{"formula": "SbN", "case": "sheet", "xc": "HSE06", "ionization energy [eV]": 5.46}
{"formula": "S3SeZn4(11-20) slab", "sg": "P3m1", "case": "9.6 Å slab", "xc": "HSE06", "ionization energy [eV]": 6.57}
{"formula": "Al2CTe", "sg": "R3m", "case": "(11-20) surface, 7.3 Å film", "xc": "LDA", "ionization energy [eV]": 4.90}
{"formula": "3C-SiC", "sg": "F-43m", "case": "(110) surface, 12.4 Å film, hydrogen-capped", "xc": "HSE06@PBE", "ionization energy [eV]": 5.66}
{"formula": "HgSSeZn(11-20) slab", "sg": "P3m1", "case": "4.0 Å slab", "xc": "RPBE", "ionization energy [eV]": 5.70}
{"formula": "Cs2O", "sg": "Pnnm", "case": "(001) surface, 10.5 Å film", "xc": "r2SCAN+D3(BJ)-ATM", "ionization energy [eV]": 1.62}
{"formula": "ZrSiO4", "sg": "I41/amd", "case": "(110) surface, 7.0 Å film", "xc": "r2SCAN", "ionization energy [eV]": 8.10}
{"formula": "bronze-phase titanium(IV) oxide(110) slab", "case": "10.7 Å slab", "experiment": "TiO2 (P42/mnm): ionisation energy 8.2 eV ((110) face)", "xc": "PBE", "ionization energy [eV]": 7.29}
{"formula": "Cs2GeF6 (caesium hexafluorogermanate)", "sg": "Fm-3m", "case": "(110) surface plane, 13.0 Å slab", "xc": "PBE", "ionization energy [eV]": 8.00}
{"formula": "KCl (muriate of potash)", "case": "slab cut parallel to the (110) plane, ~8 Å thick, outermost K replaced by Rb", "xc": "PBE", "ionization energy [eV]": 5.29}
{"formula": "alpha-germanium(II) selenide", "sg": "Pnma", "case": "two-dimensional structure, 2L", "experiment": "GeSe (orthorhombic (GeS-type, Pnma)): ionisation energy 5.47 eV (photoemission)", "xc": "HSE06@PBE", "ionization energy [eV]": 4.80}
{"formula": "2H-SnS2", "sg": "P-3m1", "case": "sheet, 1 layer", "experiment": "SnS2 (P-3m1): ionisation energy 6.54 eV", "xc": "RPBE+D3(BJ)", "ionization energy [eV]": 7.00}
{"formula": "GeS", "sg": "R3m", "case": "(11-20) surface, 7.5 Å film", "experiment": "GeS (orthorhombic layered, Pnma): ionisation energy 5.74 eV (XPS)", "xc": "RPBE", "ionization energy [eV]": 4.76}
{"formula": "β-lithium metagallate(100) slab", "case": "10.8 Å slab", "xc": "LDA", "ionization energy [eV]": 6.03}
{"formula": "BaH2", "sg": "Pnma", "case": "(100) surface, 6.6 Å film", "xc": "r2SCAN", "ionization energy [eV]": 4.90}
{"formula": "Cu2WP2Cl2", "case": "neutral Cl vacancy in a sheet, 28-atom cell", "xc": "PBEsol", "remark": "doubtful", "ionization energy [eV]": 4.71}